First-principles data

SrAlGeF [P4/nmm], at 300 K by r2SCAN (remark: metallic, and in good metals electrons carry most of the heat; the lattice part leaves out scattering by electrons, so may be too high) → κ_L 6.5 W/mK, lattice contribution to thermal conductivity in the isotopically pure limit 6.6 W/mK, phonon thermal conductivity for a grain size of 100 nm 4.7 W/mK, lattice thermal diffusivity (D_lat) 3.4 mm²/s, heat capacity at constant volume (C_v) 1.92 MJ/(m³ K), specific-heat-weighted anharmonic phonon linewidth in percent of frequency 1.4
LaFe2SnO6 [P1], at 600 K by r2SCAN+U → κ_L 2.4 W/mK, lattice contribution to thermal conductivity in the isotopically pure limit 2.4 W/mK, phonon thermal conductivity for a grain size of 100 nm 1.9 W/mK, lattice thermal diffusivity (D_lat) 0.75 mm²/s, heat capacity at constant volume (C_v) 3.15 MJ/(m³ K), specific-heat-weighted anharmonic phonon linewidth in percent of frequency 5.7
Al2SnO4 [Ama2, orthorhombic], at T = 300 K by r2SCAN → lattice thermal conductivity along the a axis 5.3 W/mK, κ_L,b 5.4 W/mK, κ_lat (c axis) 5.4 W/mK
yttrium fluoride (YF3) [P-3c1, trigonal], at T = 300 K by r2SCAN → κ_L 2.0 W/mK, lattice contribution to thermal conductivity in the isotopically pure limit 2.0 W/mK, phonon thermal conductivity for a grain size of 100 nm 1.9 W/mK, lattice thermal diffusivity (D_lat) 0.66 mm²/s, heat capacity at constant volume (C_v) 3.08 MJ/(m³ K), specific-heat-weighted anharmonic phonon linewidth in percent of frequency 6.5
KLiMn2Si4O12 [C2/m, monoclinic], at T = 300 K by r2SCAN+U → lattice thermal conductivity along the a axis 8.3 W/mK, κ_L,b 8.2 W/mK, κ_lat (c axis) 1.0 W/mK
BeGeAsP [I2_12_12_1, orthorhombic], at T = 300 K by r2SCAN → κ_L 46 W/mK, lattice contribution to thermal conductivity in the isotopically pure limit 51 W/mK, phonon thermal conductivity for a grain size of 100 nm 12 W/mK, lattice thermal diffusivity (D_lat) 25 mm²/s, heat capacity at constant volume (C_v) 1.83 MJ/(m³ K), specific-heat-weighted anharmonic phonon linewidth in percent of frequency 0.27
ZnNiAl4O8 [R3m], at 600 K by r2SCAN+U → κ_L 3.4 W/mK, lattice contribution to thermal conductivity in the isotopically pure limit 3.4 W/mK, phonon thermal conductivity for a grain size of 100 nm 3.2 W/mK, lattice thermal diffusivity (D_lat) 0.86 mm²/s, heat capacity at constant volume (C_v) 3.94 MJ/(m³ K), specific-heat-weighted anharmonic phonon linewidth in percent of frequency 4.9
SrInAsO [P6_3mc, hexagonal], at T = 300 K by r2SCAN → κ_L 5.1 W/mK, lattice contribution to thermal conductivity in the isotopically pure limit 5.1 W/mK, phonon thermal conductivity for a grain size of 100 nm 3.4 W/mK, lattice thermal diffusivity (D_lat) 3.1 mm²/s, heat capacity at constant volume (C_v) 1.64 MJ/(m³ K), specific-heat-weighted anharmonic phonon linewidth in percent of frequency 1.6
YRhTeO6 [P-31c, trigonal], at T = 600 K by r2SCAN → lattice thermal conductivity along the a axis 7.5 W/mK, κ_L,b 7.5 W/mK, κ_lat (c axis) 4.6 W/mK
PdSO4 [C2/c], at 300 K by r2SCAN → lattice thermal conductivity along the a axis 9.2 W/mK, κ_L,b 4.0 W/mK, κ_lat (c axis) 8.2 W/mK
Ba4Sb2O [I4mm, tetragonal], at T = 300 K by r2SCAN+rVV10 → lattice thermal conductivity along the a axis 1.4 W/mK, κ_L,b 1.4 W/mK, κ_lat (c axis) 1.0 W/mK
Cs2Al2Sb2O7 [P-3m1, trigonal], at T = 300 K by r2SCAN → κ_L 2.6 W/mK, lattice contribution to thermal conductivity in the isotopically pure limit 2.6 W/mK, phonon thermal conductivity for a grain size of 100 nm 2.0 W/mK, lattice thermal diffusivity (D_lat) 1.6 mm²/s, heat capacity at constant volume (C_v) 1.62 MJ/(m³ K), specific-heat-weighted anharmonic phonon linewidth in percent of frequency 2.3
BaAgP [P6_3/mmc, hexagonal], at T = 600 K by r2SCAN+rVV10 → κ_L 2.0 W/mK, lattice contribution to thermal conductivity in the isotopically pure limit 2.0 W/mK, phonon thermal conductivity for a grain size of 100 nm 1.6 W/mK, lattice thermal diffusivity (D_lat) 1.2 mm²/s, heat capacity at constant volume (C_v) 1.59 MJ/(m³ K), specific-heat-weighted anharmonic phonon linewidth in percent of frequency 3.0
Ca6SeS5 [C2/m], at 600 K by r2SCAN → lattice thermal conductivity along the a axis 5.0 W/mK, κ_L,b 4.9 W/mK, κ_lat (c axis) 5.1 W/mK
lithium vanadyl phosphate (LiVO(PO4)) [Pnma, orthorhombic], at T = 300 K by r2SCAN+U → lattice thermal conductivity along the a axis 2.7 W/mK, κ_L,b 4.9 W/mK, κ_lat (c axis) 3.4 W/mK
MgCd4S5 [R3m, rhombohedral], at T = 300 K by r2SCAN+rVV10 → κ_L 8.0 W/mK, lattice contribution to thermal conductivity in the isotopically pure limit 8.3 W/mK, phonon thermal conductivity for a grain size of 100 nm 4.4 W/mK, lattice thermal diffusivity (D_lat) 5.2 mm²/s, heat capacity at constant volume (C_v) 1.55 MJ/(m³ K), specific-heat-weighted anharmonic phonon linewidth in percent of frequency 1.0
Sr4Ta2O9 [P-3c1, trigonal], at T = 300 K by r2SCAN → lattice thermal conductivity along the a axis 1.7 W/mK, κ_L,b 1.7 W/mK, κ_lat (c axis) 2.1 W/mK
C14 TaCo2, at T = 300 K by r2SCAN (remark: metallic, and in good metals electrons carry most of the heat; the lattice part leaves out scattering by electrons, so may be too high) → lattice thermal conductivity along the a axis 8.0 W/mK, κ_L,b 8.0 W/mK, κ_lat (c axis) 8.3 W/mK
AgMgPO4 [I-4, tetragonal], at T = 300 K by r2SCAN → κ_L 2.0 W/mK, lattice contribution to thermal conductivity in the isotopically pure limit 2.0 W/mK, phonon thermal conductivity for a grain size of 100 nm 1.5 W/mK, lattice thermal diffusivity (D_lat) 1.0 mm²/s, heat capacity at constant volume (C_v) 2.00 MJ/(m³ K), specific-heat-weighted anharmonic phonon linewidth in percent of frequency 4.4
CuZn2GaTe4 [I-42m, tetragonal], at T = 600 K by r2SCAN+rVV10 → κ_L 5.7 W/mK, lattice contribution to thermal conductivity in the isotopically pure limit 5.7 W/mK, phonon thermal conductivity for a grain size of 100 nm 3.0 W/mK, lattice thermal diffusivity (D_lat) 3.8 mm²/s, heat capacity at constant volume (C_v) 1.49 MJ/(m³ K), specific-heat-weighted anharmonic phonon linewidth in percent of frequency 2.9
AlTaO4 [I41/a], at 600 K by r2SCAN → κ_L 4.7 W/mK, lattice contribution to thermal conductivity in the isotopically pure limit 4.7 W/mK, phonon thermal conductivity for a grain size of 100 nm 3.9 W/mK, lattice thermal diffusivity (D_lat) 1.2 mm²/s, heat capacity at constant volume (C_v) 3.86 MJ/(m³ K), specific-heat-weighted anharmonic phonon linewidth in percent of frequency 3.7
Sr2Cr3O8 [P-1, triclinic], at T = 600 K by r2SCAN+U → κ_L 3.9 W/mK, lattice contribution to thermal conductivity in the isotopically pure limit 3.9 W/mK, phonon thermal conductivity for a grain size of 100 nm 3.0 W/mK, lattice thermal diffusivity (D_lat) 1.3 mm²/s, heat capacity at constant volume (C_v) 3.02 MJ/(m³ K), specific-heat-weighted anharmonic phonon linewidth in percent of frequency 4.1
Sr7CaPd2O12 [R32], at 300 K by r2SCAN → κ_L 4.0 W/mK, lattice contribution to thermal conductivity in the isotopically pure limit 4.1 W/mK, phonon thermal conductivity for a grain size of 100 nm 2.9 W/mK, lattice thermal diffusivity (D_lat) 1.7 mm²/s, heat capacity at constant volume (C_v) 2.39 MJ/(m³ K), specific-heat-weighted anharmonic phonon linewidth in percent of frequency 1.7
CdSnSbP [Cc, monoclinic], at T = 600 K by r2SCAN+rVV10 → lattice thermal conductivity along the a axis 2.7 W/mK, κ_L,b 2.6 W/mK, κ_lat (c axis) 2.7 W/mK
Y2CF2 [P-3m1], at 600 K by r2SCAN → lattice thermal conductivity along the a axis 4.2 W/mK, κ_L,b 4.2 W/mK, κ_lat (c axis) 2.6 W/mK
lithium indium diselenide (LiInSe2) [Pna2_1, orthorhombic], at T = 300 K by r2SCAN+rVV10 → κ_L 5.1 W/mK, lattice contribution to thermal conductivity in the isotopically pure limit 5.2 W/mK, phonon thermal conductivity for a grain size of 100 nm 2.6 W/mK, lattice thermal diffusivity (D_lat) 3.4 mm²/s, heat capacity at constant volume (C_v) 1.47 MJ/(m³ K), specific-heat-weighted anharmonic phonon linewidth in percent of frequency 1.2; vs measured: thermal conductivity 4.9 W/(m K) (295 K)
MgFeCrO4 [P4_122, tetragonal], at T = 600 K by r2SCAN+U → lattice thermal conductivity along the a axis 12 W/mK, κ_L,b 12 W/mK, κ_lat (c axis) 13 W/mK
La2ScCrS6 [P2_1/c, monoclinic], at T = 300 K by r2SCAN → lattice thermal conductivity along the a axis 2.3 W/mK, κ_L,b 2.9 W/mK, κ_lat (c axis) 2.9 W/mK
Mg30ZnFeO32 [P4/mmm, tetragonal], at T = 300 K by r2SCAN+U → lattice thermal conductivity along the a axis 25 W/mK, κ_L,b 25 W/mK, κ_lat (c axis) 27 W/mK
Tm6UO12 [R-3, rhombohedral], at T = 600 K by r2SCAN → lattice thermal conductivity along the a axis 2.4 W/mK, κ_L,b 2.4 W/mK, κ_lat (c axis) 3.1 W/mK
Hf2SeS3 [P-3m1, trigonal], at T = 600 K by r2SCAN+rVV10 → κ_L 4.2 W/mK, lattice contribution to thermal conductivity in the isotopically pure limit 4.2 W/mK, phonon thermal conductivity for a grain size of 100 nm 2.7 W/mK, lattice thermal diffusivity (D_lat) 2.4 mm²/s, heat capacity at constant volume (C_v) 1.75 MJ/(m³ K), specific-heat-weighted anharmonic phonon linewidth in percent of frequency 6.2
LuGaO3 [P6_3cm, hexagonal], at T = 300 K by r2SCAN → lattice thermal conductivity along the a axis 14 W/mK, κ_L,b 14 W/mK, κ_lat (c axis) 17 W/mK